Simulation summary

## PtCu₃Al₈ in C222, No. 21
GGA-PBEsol results
lattice parameter a: 4.907 Å
unit cell dimension b: 8.484 Å
cell parameter along the c axis: 8.594 Å
density: 5.584 g/cm3
average distance from each atom to its closest neighbor: 2.533 Å
shortest Pt–X distance (X in the first shell): 2.454 Å

## LaYO₃ in P3m1, No. 156, -2.25% uniaxial strain along [1-100]
GGA-PBE results
lattice parameter a: 3.771 Å
cell parameter along the c axis: 6.080 Å
density: 5.994 g/cm3
average distance from each atom to its closest neighbor: 2.320 Å
shortest Y–X distance (X in the first shell): 2.234 Å
distance from yttrium to the furthest atom in its first coordination sphere: 2.249 Å

## Fe3PdNi2 in C2/m
GGA-PBEsol results
lattice parameter a: 10.72 Å
unit cell dimension b: 2.586 Å
cell parameter along the c axis: 5.201 Å
density: 9.299 g/cm3
average distance from each atom to its closest neighbor: 2.460 Å
β angle of the conventional unit cell: 104.2 °

## 6R-CaGe₂ in R3̄m, No. 166
GGA-PBE results
lattice parameter a: 4.053 Å
cell parameter along the c axis: 30.40 Å
density: 4.269 g/cm3
average distance from each atom to its closest neighbor: 2.729 Å
min. NN distance for Ca: 3.032 Å
measured: a = 3.949, c = 30.72 Å (C12)

## ordered Ge₀.₇₅Si₀.₂₅ in P3m1, No. 156
GGA-PBEsol results
lattice parameter a: 3.954 Å
cell parameter along the c axis: 12.97 Å
density: 4.653 g/cm3
average distance from each atom to its closest neighbor: 2.411 Å

## Hg₂Zn₂SeSTe₂ in Pmm2, No. 25
DFT-LDA results
lattice parameter a: 4.250 Å
unit cell dimension b: 16.69 Å
cell parameter along the c axis: 5.984 Å
density: 7.027 g/cm3
average distance from each atom to its closest neighbor: 2.492 Å

## LiBa₂V₂Ge in Fddd, No. 70
GGA-PBE results
lattice parameter a: 7.844 Å
unit cell dimension b: 16.22 Å
cell parameter along the c axis: 21.50 Å

## TiTaRu2 in P4/mmm
GGA-PBE results
lattice parameter a: 3.111 Å
cell parameter along the c axis: 6.310 Å
density: 11.72 g/cm3
average distance from each atom to its closest neighbor: 2.692 Å
shortest Ru–X distance (X in the first shell): 2.676 Å
distance from ruthenium to the furthest atom in its first coordination sphere: 3.261 Å

## CoC₂N₂S₂, atomically thin sheet, +1.5% uniaxial strain in its plane, at right angles to a shortest lattice vector
GGA-PBE results
lattice parameter a: 3.642 Å
unit cell dimension b: 10.42 Å
average distance from each atom to its closest neighbor: 1.411 Å
out-of-plane distance between the outermost atoms: 2.903 Å
shortest N–X distance (X in the first shell): 1.177 Å
distance from nitrogen to the furthest atom in its first coordination sphere: 1.177 Å

## ordered Ga₀.₅Al₀.₅N in P3m1, No. 156
GGA-PBE results
lattice parameter a: 3.172 Å
cell parameter along the c axis: 5.143 Å
density: 4.623 g/cm3
average distance from each atom to its closest neighbor: 1.922 Å
shortest N–X distance (X in the first shell): 1.908 Å
distance from nitrogen to the furthest atom in its first coordination sphere: 1.984 Å

## Co₂CSe in Pmn2₁, No. 31
GGA-PBE results
lattice parameter a: 2.782 Å
unit cell dimension b: 6.484 Å
cell parameter along the c axis: 5.338 Å
density: 7.204 g/cm3
average distance from each atom to its closest neighbor: 2.002 Å

## Cr₂HfCN₂ in I4/mmm, No. 139
GGA-PBE results
remark: not the ground state
lattice parameter a: 3.124 Å
cell parameter along the c axis: 12.69 Å
density: 8.650 g/cm3
average distance from each atom to its closest neighbor: 2.052 Å
shortest N–X distance (X in the first shell): 1.991 Å
distance from nitrogen to the furthest atom in its first coordination sphere: 2.211 Å

## Nb in Im-3m, at 4 GPa
GGA-PBE results
lattice parameter a: 3.281 Å
density: 8.733 g/cm3
average distance from each atom to its closest neighbor: 2.842 Å
shortest Nb–X distance (X in the first shell): 2.842 Å
distance from niobium to the furthest atom in its first coordination sphere: 2.842 Å
volume change: -2.185 %
measured: Nb (Im-3m) at ambient pressure: density 8.58 g/cm³ (298 K, from structural data); Nb (body-centred cubic, Im-3m) at ambient pressure: a = 3.3 Å (300 K, X-ray diffraction)

## CaIrO3 in Cmcm, +0.8% biaxial strain in the (001) plane
GGA-PBEsol results
lattice parameter a: 3.202 Å
unit cell dimension b: 9.757 Å
cell parameter along the c axis: 7.223 Å
density: 8.251 g/cm3
average distance from each atom to its closest neighbor: 2.067 Å
shortest O–X distance (X in the first shell): 1.965 Å
measured: CaIrO3 (Cmcm): a = 3.135, b = 9.877, c = 7.296 Å (100 K, diffraction, on the paper's own axes)

## ordered Hg₀.₅Zn₀.₅S in P3m1, No. 156, at 3 GPa
GGA-PBEsol results
lattice parameter a: 3.883 Å
cell parameter along the c axis: 6.522 Å
density: 6.436 g/cm3
average distance from each atom to its closest neighbor: 2.344 Å
shortest S–X distance (X in the first shell): 2.282 Å
distance from sulfur to the furthest atom in its first coordination sphere: 2.493 Å

## CuPt-ordered GaP₀.₅As₀.₅
GGA-PBEsol results
lattice parameter a: 3.917 Å
cell parameter along the c axis: 19.49 Å
density: 4.718 g/cm3
average distance from each atom to its closest neighbor: 2.375 Å

## Nb₂W₂S₇Se in P3m1, No. 156, +3% uniaxial strain along [1-100]
PBE+D3(BJ) results
lattice parameter a: 3.302 Å
cell parameter along the c axis: 24.13 Å
density: 6.364 g/cm3
average distance from each atom to its closest neighbor: 2.446 Å
shortest Se–X distance (X in the first shell): 2.574 Å
distance from selenium to the furthest atom in its first coordination sphere: 2.593 Å

## Cs₂V₆O₁₃ in C2/m, No. 12
PBE+U results
lattice parameter a: 16.46 Å
unit cell dimension b: 3.943 Å
cell parameter along the c axis: 9.022 Å
β angle of the conventional unit cell: 101.0 °

## Sr₂PbSn₃O₉ in P4/mmm, No. 123, at 4.5 GPa
r2SCAN meta-GGA results
lattice parameter a: 4.037 Å
cell parameter along the c axis: 12.11 Å
density: 7.422 g/cm3
average distance from each atom to its closest neighbor: 2.183 Å
mean bond length between the Pb site and its 12 nearest neighbours: 2.872 Å

## Zn₆P₃BrCl₂ in P31m, No. 157
PBE+D3(BJ) results
lattice parameter a: 6.863 Å
cell parameter along the c axis: 6.653 Å
density: 3.892 g/cm3
average distance from each atom to its closest neighbor: 2.346 Å

## InAlO₃ in R32, No. 155, +0.75% uniaxial strain along [0001]
GGA-PBEsol results
lattice parameter a: 5.183 Å
cell parameter along the c axis: 13.71 Å
density: 5.928 g/cm3
average distance from each atom to its closest neighbor: 1.976 Å
shortest Al–X distance (X in the first shell): 1.927 Å
distance from aluminum to the furthest atom in its first coordination sphere: 1.987 Å

## CsCl-type MgPd
GGA-PBE results
lattice parameter a: 3.189 Å
density: 6.697 g/cm3
average distance from each atom to its closest neighbor: 2.761 Å
measured: a = 3.12 Å (diffraction)

## GdAgCu5 in R-3m
PBE+U results
lattice parameter a: 5.025 Å
cell parameter along the c axis: 29.86 Å

## Dy₂Mn₁₇C₃ in R3̄m, No. 166
GGA-PBE results
lattice parameter a: 8.553 Å
cell parameter along the c axis: 12.50 Å